First-principles data

Sn3Ge3Si2 (P3m1) (at 3 GPa) was studied in PBE, where its unit-cell edge length a equals 4.147 angstrom, its cell length c equals 13.88 angstrom, its crystal density equals 5.062 g/cm3, its mean nearest-neighbour (NN) spacing equals 2.518 angstrom, its d_min(Sn–first shell) equals 2.582 angstrom and its maximum distance from Sn to its first-shell neighbors equals 2.782 angstrom.
Within PBEsol, tetragonal FePt2Ni5 (No. 123) is found to have a volume of 11.8 Å^3/atom.
Within PBE, monoclinic GaAl3N2P2 (No. 6) is found to have a formation energy per atom of -0.69 eV per atom.
Within HSEsol, triclinic WZrS4 (No. 1) (remark: doubtful: it includes the strain energy of another functional's geometry) is found to have an energy relative to the I-4 ordering of -83.09 meV atom⁻¹.
Within PBE+U, tetragonal Pb2ZrMnO6 (No. 99) is found to have a net spin moment of 0.30 μB/atom.
Within RPBE, orthorhombic TaTiSi2 (No. 65) is found to have an average DOS within approximately ±0.2 eV of the Fermi level of 0.548 states/eV per atom.
Within PET-MAD-S 1.6 (machine-learned potential), wurtzite lithium bromide (No. 186) (remark: without LO-TO splitting) is found to have a highest-frequency Γ mode without LO–TO splitting of 338 cm^-1. Measurements on LiBr (Fm-3m) find a highest zone-centre phonon of 171 cm⁻¹ (film, 295 K, far-infrared transmission minimum).
A two-dimensional (2D) nanosheet of gallium telluride (GaTe) (at the lattice parameters of GaSe) was studied in PBE+D4, where its valence band maximum below the vacuum level equals 4.27 eV.
Within PBE, Sc7InN8 (C2/m) (+1.5% uniaxial strain along [010]) is found to have a hole effective mass (harmonic mean over directions) of 0.377 m_e, an E_strain of 2.260 meV atom⁻¹ and a uniaxial stress (+ tensile, − compressive) of 4.172 GPa.
monoclinic TiNiGeSi (No. 6) ((001)-plane biaxial strain: -0.8%) was studied in PBEsol, where its average DOS within approximately ±0.2 eV of the Fermi level equals 0.598 states/eV per atom, its E_strain equals 1.124 meV atom⁻¹ and its mean in-plane normal stress in the tension-positive convention equals -1.637 GPa.
Within SevenNet-0+D3(BJ) (machine-learned potential), trigonal lanthanum lutetium oxide (LaLuO3) (No. 156) is found to have a lowest Γ-point phonon frequency excluding acoustic modes (imaginary reported as negative) of 92.32 cm^-1.
Within PET-OMAD-S (machine-learned potential), trigonal Ge3Si (No. 156) (uniaxial strain ∥ [1-100]: +2.4%, transverse dimensions constant) is found to have an E_strain of 5.143 meV atom⁻¹ and a uniaxial stress (+ tensile, − compressive) of 3.033 GPa.
monoclinic Th3B2C3 (No. 10) ([001] axis strained uniaxially by -1%) was studied in r2SCAN, where its computed energy band gap equals 0.00 eV.
orthorhombic CdZnH2F2 (No. 65) was studied in PBEsol (remark: without LO-TO splitting), where its highest-frequency Γ mode without LO–TO splitting equals 1461 cm^-1.
Within HSE06@PBE, tetragonal BaPbHf2O6 (No. 123) ((001)-plane biaxial strain: -1.6%) is found to have a computed Eg^dir of 4.847 eV.
InAl2As3 (P3m1) was studied in GW (G0W0 from PBE), where its computed energy band gap equals 1.34 eV.
Within GFN1-xTB (tight binding), monoclinic silicon carbide (SiC) (No. 8) ([010] axis strained uniaxially by -0.8%) (remark: doubtful: it relaxed to a cell whose proportions differ from the given one's by over 8%) is found to have a volume of 11.8 Å^3/atom. When unstrained SiC (R3m) is measured, the volume is 10.36 Å³/atom (diffraction).
CuPt-ordered InGaAs2 (R3m) (-0.5% biaxial strain in the (0001) plane) was studied in PBE, where its unit-cell edge length a equals 4.202 angstrom, its cell length c equals 20.79 angstrom, its crystal density equals 5.238 g/cm3, its mean nearest-neighbour (NN) spacing equals 2.535 angstrom, its d_min(In–first shell) equals 2.621 angstrom and its maximum distance from In to its first-shell neighbors equals 2.675 angstrom.
Within rev-vdW-DF2, rhombohedral GeSi4C5 (No. 160) (P = 1.5 GPa) is found to have a computed energy band gap of 0.00 eV.
tetragonal HfGeN2 (No. 123) was studied in PBEsol, where its average DOS within approximately ±0.2 eV of the Fermi level equals 0.366 states/eV per atom and its Fermi velocity averaged over the Fermi surface equals 7.265 10⁵ m/s.
Within HSE06@PBE, monoclinic NaLaZn2Cd2P4 (No. 6) ([010] axis strained uniaxially by +2%) is found to have a computed Eg^dir of 1.185 eV.
Within PBEsol, rhombohedral Co2NiCu (No. 160) ((10-10)-plane biaxial strain: +0.8%) is found to have an average DOS within approximately ±0.2 eV of the Fermi level of 0.882 states/eV per atom, a Fermi velocity averaged over the Fermi surface of 3.244 10⁵ m/s, a spin polarization P close to the Fermi level of -60.36 %, a maximum spin magnetic moment on a single atom of 1.609 Bohr magnetons, an E_strain of 1.578 meV atom⁻¹ and a mean in-plane normal stress in the tension-positive convention of 2.997 GPa.
Within PBEsol, LiNbO2 (P63/mmc) (-2% biaxial strain in the (11-20) plane) is found to have a lowest Γ-point phonon frequency excluding acoustic modes (imaginary reported as negative) of 78.07 cm^-1, a direction-averaged optical dielectric constant of 8.640 and an isotropically averaged refractive index n(λ → ∞) of 2.939.
Within HSE06@PBE, a sheet of YOCl is found to have an electron affinity of 1.74 eV.
tetragonal Li2ZnSnS4 (No. 121) was studied in PBE, where its crystal density equals 3.119 g/cm3, its mean nearest-neighbour (NN) spacing equals 2.396 angstrom, its unit-cell edge length a equals 5.472 angstrom, its cell length c equals 11.60 angstrom and its shortest Sn nearest-neighbor distance equals 2.433 angstrom. In the lab, Li2ZnSnS4 (phase not stated) shows a density of 3.173 g/cm³ (calculated from X-ray cell).
Within PBEsol, hexagonal Ta6AsP5 (No. 189) ([0001] axis strained uniaxially by +3%) is found to have a unit-cell edge length a of 5.609 angstrom, a cell length c of 6.948 angstrom, a crystal density of 11.54 g/cm3, a mean nearest-neighbour (NN) spacing of 2.532 angstrom, a d_min(P–first shell) of 2.518 angstrom and a maximum distance from P to its first-shell neighbors of 2.557 angstrom.
orthorhombic CsPbClI2 (No. 47) was studied in PBEsol (remark: doubtful: it includes the strain energy of another functional's geometry), where its formation energy per atom equals -1.27 eV per atom.
tetragonal Ba3TaTi2O9 (No. 123) ([110] axis strained uniaxially by -3%) was studied in PBE, where its mean transverse strain ε_trans equals 0.851 %.
Within PBEsol, RuIrSi4 (R-3m) (at 2.5 GPa) is found to have an average DOS within approximately ±0.2 eV of the Fermi level of 0.386 states/eV per atom.
Within MACE-MPA-0 (machine-learned potential), half-Heusler ScNiSb is found to have a lowest Γ-point phonon frequency excluding acoustic modes (imaginary reported as negative) of 197.7 cm^-1.
Within PBE, Mn6PtNi5 (P2/m) (-2.4% biaxial strain in the (010) plane) is found to have a maximum distance from Pt to its first-shell neighbors of 3.022 angstrom and an εzz (z normal to the (010) plane) of 4.294 %.
Within GFN1-xTB (tight binding), a sheet of Mo3Nb2VS12 (-3% biaxial strain in its plane) is found to have an average DOS within approximately ±0.2 eV of the Fermi level of 0.729 states/eV per atom, an E_strain of 15.31 meV atom⁻¹ and an average in-plane stress (tensile positive) of -2.984 N/m.